Crystal  Space group  Case  Method  Remark  Volume [Å³/atom]  measured
B₂Al₃N₅  R3m  -  GGA-PBEsol  -  8.7  -
6R-CaGe₂  -  -  r²SCAN  -  23.4  -
CuSnO₂  P4mm  at 2 GPa  PBE+D3(BJ)  -  14.2  -
In₃Al₃P₂Sb₄  P3m1  -  GGA-PBEsol  -  28.8  -
Al₄SbAs₃  P4̄3m  +0.75% biaxial strain in the (001) plane  MACE-MPA-0+D3(BJ) (machine-learned potential)  -  24.1  -
LaPd₂As₂  I4/mmm  +4.5% biaxial strain in the (001) plane  PET-MAD-S 1.6 (machine-learned potential)  -  20.3  -
MgLa₂ZrO₆  P2₁/c  -  GGA-PBEsol  -  13.1  -
B3 ZnO  -  +1% biaxial strain in the (111) plane  PET-MAD-S 1.6 (machine-learned potential)  -  11.9  unstrained ZnO (P63mc): volume 11.90 Å³/atom (293 K, diffraction)
rock-salt ScN  Fm3̄m  -2.4% uniaxial strain along [110]  GGA-PBE  -  11.3  unstrained ScN (Fm-3m): volume 10.94 Å³/atom (diffraction)
EuMnO₂  R3̄m  -  GGA-PBE  not the ground state  13.6  -
antiperovskite Ti₃AlN  -  -  MACE-MPA-0 (machine-learned potential)  -  14.1  -
AuCu₃Sn₄  C2/m  -0.75% biaxial strain in the (001) plane  GGA-PBE  -  20.8  -
YGa₂N₃  Cmcm  -  r²SCAN  -  11.5  -
MoSiC₂  P4̄m2  +2% biaxial strain in the (001) plane  AM05  -  11.8  -
MnCl₂  C2/m  -1.2% biaxial strain in the (001) plane  LDA  -  20.0  -
LiBiHfSnO₆  F4̄3m  at 9 GPa  r²SCAN  -  12.6  -
Pb2ZrTiO6  Pmm2  -1.5% uniaxial strain along [100]  GGA-PBEsol  -  13.6  -
Zr₂PtAg  P4/mmm  -  PET-OMat-S (machine-learned potential)  -  19.6  -
Mo₂S₃Se  P3m1  -2% uniaxial strain along [0001]  vdW-DF-cx  -  18.0  -
L10 FePt  P4/mmm  at 1.5 GPa  r²SCAN  -  13.8  FePt (P4/mmm) at ambient pressure: volume 13.70 Å³/atom (diffraction)
Ga₂PCl  P3m1  -  rev-vdW-DF2  -  26.9  -
Fe₃Ni₂  Fmmm  +0.5% biaxial strain in the (001) plane  GGA-PBEsol  -  10.9  -
Ta2Pt2SSe7  Pm  +0.75% biaxial strain in the (001) plane  PBE+D3(BJ)  -  20.8  -
HgZn₃Se₄  P3m1  -  r²SCAN  -  24.3  -
HfPtS₄  P2/m  +1.5% biaxial strain in the (100) plane  LDA  -  19.4  -
Ga₄SbP₃As₂  Cm  -2% biaxial strain in the (001) plane  GGA-PBEsol  -  22.2  -
K₅LiSe₃  P6̄2m  at 3 GPa  PET-MAD-S 1.6 (machine-learned potential)  -  29.3  -
Hf₃WO₈  Pmmm  -  MACE-MPA-0 (machine-learned potential)  -  10.8  -
Sr₂AlTaO₆  C2/m  +3% uniaxial strain along [010]  PET-OMat-S (machine-learned potential)  -  12.3  -
AgBiSe₂  P4/mmm  -  revPBE+D3(BJ)  -  24.0  AgBiSe2 (R-3m): volume 24.77 Å³/atom (diffraction)
GeSi₃C₃Sn  P3m1  at 12 GPa  LDA  -  12.8  -
NiAs-type MoN  P63/mmc  -  LDA  -  9.8  MoN (P63mc): volume 10.01 Å³/atom (diffraction)